crystal  space group  functional  remark  result  experiment
trigonal RhAuSn<sub>2</sub>  P-3m1  r2SCAN  -  DOS near E<sub>F</sub> (about ±0.2 eV) 0.416 states/eV per atom; intraband plasma frequency ω<sub>p</sub> (isotropic average) 6.888 eV; ħω_p,ab 7.636 eV; unscreened plasma frequency along c 5.072 eV; directionally averaged resistivity–mean free path product 10.29 10⁻¹⁶ Ω m²; ab-plane ρ × λ 8.383 10⁻¹⁶ Ω m²  -
monoclinic La<sub>4</sub>SeO  Cm  r2SCAN  -  ΔH<sub>f</sub> -1.54 eV per atom  -
solid hydrogen peroxide (HO)  -  PET-OMat-S+D3(BJ) (machine-learned potential)  -  volume per atom 7.8 Å³/atom  volume 8.24 Å³/atom (diffraction)
monoclinic Li<sub>4</sub>Ba<sub>2</sub>Ca<sub>2</sub>SbAs<sub>3</sub>  Cm  PBEsol  doubtful: it relaxed to a cell whose proportions differ from the given one's by over 8%  conduction-band effective mass 0.42 m_0  -
monoclinic Sr<sub>4</sub>S<sub>2</sub>BrCl<sub>3</sub>  Cm  PET-MAD-S 1.6 (machine-learned potential)  -  bulk modulus B<sub>0</sub> 20 GPa  -
Ta4GeSi  I422  SCAN+rVV10  -  DOS near E<sub>F</sub> (about ±0.2 eV) 0.550 states/eV per atom  -
orthorhombic NaSnI<sub>3</sub>  Cmc2<sub>1</sub>  r2SCAN+rVV10  -  mass per unit volume 4.477 g/cc; average distance from each atom to its closest neighbor 3.070 Å; unit-cell parameter a 4.495 Å; b 22.24 Å; lattice parameter c 7.752 Å; mean first-shell distance ⟨R⟩ for the I site 3.215 Å  -
Ca3Sr3As4P2  P-62m  PET-OMAD-S (machine-learned potential)  -  C<sub>44</sub> 29.53 GPa; Poisson's ratio (Voigt–Reuss–Hill average) 0.269; longitudinal sound velocity v<sub>l</sub> (polycrystalline) 4.588 km s⁻¹; aggregate shear-wave velocity V<sub>S</sub> 2.579 km s⁻¹; Θ<sub>D</sub> (elastic) 285.2 K  -